Calculations on monoclinic NbW2S3Se3 (Cm) with PBE+D3(BJ) yield an a-axis length of 12.29 angstrom, a unit-cell parameter b of 3.277 angstrom, a length of lattice vector c of 9.840 angstrom, a ρ of 7.767 g/cm3, a mean distance to the closest neighbouring atom of 2.452 angstrom and a lattice parameter β (conventional cell) of 121.1 degrees.
Calculations on Cd4HgS5 (I-4m2) with Stillinger-Weber (force field) yield a bulk modulus of 62 GPa.
Calculations on orthorhombic In2Te5 (Cmc21) with LDA yield an average volume per atom of 33.1 A^3/atom. In experiments on In2Te5 (C2/c), the volume is 35.19 Å³/atom (diffraction).
With r²SCAN, we obtain for Al5P2As3 (I-4m2) a calculated VBM–CBM gap of 1.76 eV.
With RPBE+D3, we obtain for the (010) facet of orthorhombic Na3AlGeSe (Ima2) (6.9 Å thin film) an ionization energy of 2.60 eV.
With GGA-PBE, we obtain for a neutral O monovacancy (site 1 of 2) in rhombohedral Li2TaNbO6 (R3) (supercell size: 40 atoms, reference: pure elements) (remark: doubtful: it includes the strain energy of another functional's geometry) an E_form of 6.16 eV.
With r²SCAN, we obtain for the (010) facet of monoclinic Ge2STe (Cm) (6.0 Å thin film) an ionization energy of 5.16 eV.
With GGA-PBEsol, we obtain for the (110) facet of zinc-blende GaN (F-43m) (9.5 Å thin film) a mean distance to the closest neighbouring atom of 1.905 angstrom, a geometric slab thickness excluding atomic radii of 8.030 angstrom and a shortest interatomic distance of 1.844 angstrom.
Calculations on the (110) facet of GaAs (6.1 Å thin film) with PBE+D3(BJ) (remark: doubtful: it includes the strain energy of another functional's geometry) yield a surface energy per unit area of 0.83 J/m2. As measured, it has a surface energy of 0.86 J/m² (zinc-blende, (110) face).
With GGA-PBE, we obtain for orthorhombic BaTiO3 (Amm2) a calculated VBM–CBM gap of 2.39 eV. Experiment gives BaTiO3 (P4mm) a band gap of 3.1 eV (single crystal).
With GGA-PBEsol, we obtain for the (10-10) facet of hexagonal BaMoS3 (P63/mmc) (11.5 Å thin film) a density of states within about 0.2 eV of the Fermi energy of 0.476 states/eV per atom, a spin polarization P close to the Fermi level of 70.87 % and a maximum site-projected spin moment of 0.833 μB.
Calculations on beta-Sn-type InSb (-1% biaxial strain in the (001) plane) with GGA-PBEsol yield a density of states within about 0.4 eV of the Fermi energy of 0.406 states/eV per atom.
With LDA, we obtain for the (110) facet of CaF2-type CoSi2 (3.8 Å thin film) (remark: doubtful: it includes the strain energy of another functional's geometry) a surface energy per unit area of 1.97 J/m2.
Calculations on a freestanding sheet of 3R-NbS2 (R3m) (2L) with PBE+D3(BJ) yield a mean distance to the closest neighbouring atom of 2.468 angstrom, a thickness d from the bottommost to the topmost atom of 9.075 angstrom and an average layer-to-layer distance of 5.936 angstrom.
Calculations on Cd5S2Se2Te (I-4m2) with PBE+D3 (remark: doubtful) yield a directional harmonic mean hole mass ⟨1/m_h*⟩⁻¹ of 0.206 m0.
Calculations on the (11-20) facet of rhombohedral CaGeSi (R3m) (5.9 Å thin film) with r²SCAN yield a work function φ of 3.64 eV.
With r²SCAN, we obtain for a neutral Si monovacancy in tetragonal SrAg2Si2 (I4/mmm) (supercell size: 25 atoms, reference: pure elements) an E_form of 1.44 eV.
Calculations on Al2SeS (P-6m2) with PBE+D3(BJ) yield an a-axis length of 3.637 angstrom and a length of lattice vector c of 15.99 angstrom.
With GGA-PBEsol, we obtain for As at a substitutional site in bct Sn (I4/mmm) (1-in-32 replacement) an a-axis length of 3.972 angstrom, a length of lattice vector c of 3.345 angstrom, an avg. dopant–NN distance (14 neighbors) of 3.597 angstrom and a per-atom volume change ΔV/V_0 of 0.240 %.
Calculations on GeSb2Se4 (R3m) with revPBE (remark: doubtful: the gap is so narrow that the bands may be inverted) yield an average electron effective mass of 0.17 m0.
With r²SCAN, we obtain for the (11-20) facet of rhombohedral FePd (R-3m) (6.8 Å thin film) (remark: doubtful: it includes the strain energy of another functional's geometry) a surface energy per unit area of 1.81 J/m2.
With GGA-PBE, we obtain for the (11-20) facet of hexagonal PbSnSb2 (P-6m2) (5.1 Å thin film) a calculated VBM–CBM gap of 0.00 eV.
With r²SCAN, we obtain for Sm2O2Te (I4/mmm) a calculated VBM–CBM gap of 0.00 eV.
Calculations on the (10-10) facet of rhombohedral CoNi (R-3m) (5.6 Å thin film) with GGA-PBEsol yield a surface energy per unit area of 2.80 J/m2.